Calculated properties

[GFN1-xTB (tight binding)] Al4AsP3 (space group P-43m): lowest ω_opt(Γ) (< 0 if imaginary) = 97.33 cm-1
[PBEsol] HfVN2 (space group P-6m2): lowest ω_opt(Γ) (< 0 if imaginary) = 157.7 cm-1
[PBE+D3(BJ)] Ga2SSe (space group P63mc), -2% strain applied along the [1-100] axis: lowest ω_opt(Γ) (< 0 if imaginary) = 20.08 cm-1, mean electronic dielectric constant ε∞ = 7.167, orientationally averaged refractive index in the long-wavelength limit = 2.677; vs expt.: unstrained Ga2SSe (alloy, P63/mmc): electronic permittivity 6.21 (single-oscillator fit of optical refractive index)
[PET-OMat-S (machine-learned potential)] Pt4Ni4Ge3Si5 (space group Pm): lowest ω_opt(Γ) (< 0 if imaginary) = 57.33 cm-1
[PBE] AsGa2P (space group P3m1): lowest ω_opt(Γ) (< 0 if imaginary) = 65.54 cm-1
[MACE-MPA-0 (machine-learned potential)] As4CdGeN2 (space group P-6m2) (remark: doubtful: it relaxed to a cell whose proportions differ from the given one's by over 8%): lowest ω_opt(Γ) (< 0 if imaginary) = -43.19 cm-1
[MACE-MPA-0 (machine-learned potential)] NbTaW (space group Amm2): lowest ω_opt(Γ) (< 0 if imaginary) = 108.0 cm-1
[PBEsol] GeHf2Sn (space group R3m): lowest ω_opt(Γ) (< 0 if imaginary) = 95.71 cm-1
[PBE] InAlO3, sheet: lowest ω_opt(Γ) (< 0 if imaginary) = -25.40 cm-1
[MACE-MPA-0 (machine-learned potential)] Hf2KO6Sb (space group I-42m): lowest ω_opt(Γ) (< 0 if imaginary) = -145.6 cm-1
[PET-OMat-S (machine-learned potential)] Fe3Ge8Mn (space group C222): lowest ω_opt(Γ) (< 0 if imaginary) = 87.41 cm-1
[PET-OMAD-S (machine-learned potential)] Ge3Se2Te (space group Immm): lowest ω_opt(Γ) (< 0 if imaginary) = -90.49 cm-1
[PET-OMAD-S (machine-learned potential)] AlAs4BGa2 (space group P3m1), -4.5% strain applied along the [1-100] axis: lowest ω_opt(Γ) (< 0 if imaginary) = 45.49 cm-1
[Tersoff (force field)] GeSi (space group Pmma), +3.6% strain applied along the [001] axis: lowest ω_opt(Γ) (< 0 if imaginary) = 183.2 cm-1
[PET-OMat-S+D3(BJ) (machine-learned potential)] BaCl2 (space group Pnma): lowest ω_opt(Γ) (< 0 if imaginary) = 33.77 cm-1
[r²SCAN] cubic GeO3Ti: lowest ω_opt(Γ) (< 0 if imaginary) = -255.8 cm-1
[PBEsol] In2SeS, sheet, +2% uniaxial strain in its plane, at right angles to a shortest lattice vector: lowest ω_opt(Γ) (< 0 if imaginary) = 38.52 cm-1
[PET-OMat-S (machine-learned potential)] PbSiSn2 (space group Pmm2): lowest ω_opt(Γ) (< 0 if imaginary) = 33.61 cm-1
[AM05] antifluorite Mg2Sn (space group Fm-3m): lowest ω_opt(Γ) (< 0 if imaginary) = 190.4 cm-1
[PBEsol] A15 Mo3Os (space group Pm-3n), -1.2% (001) biaxial strain: lowest ω_opt(Γ) (< 0 if imaginary) = 90.21 cm-1
[SevenNet-l3i5 (machine-learned potential)] Ru3Si (space group Fm-3m): lowest ω_opt(Γ) (< 0 if imaginary) = 65.99 cm-1
[r²SCAN] HfO8Sn3 (space group P-42m): lowest ω_opt(Γ) (< 0 if imaginary) = -166.5 cm-1, mean electronic dielectric constant ε∞ = 4.676, orientationally averaged refractive index in the long-wavelength limit = 2.163
[Tersoff (force field)] GeSi3 (space group R3m), -3% biaxial strain in the (0001) plane: lowest ω_opt(Γ) (< 0 if imaginary) = 151.3 cm-1
[PBE] BaLiLuO6Te (space group F-43m): lowest ω_opt(Γ) (< 0 if imaginary) = -273.6 cm-1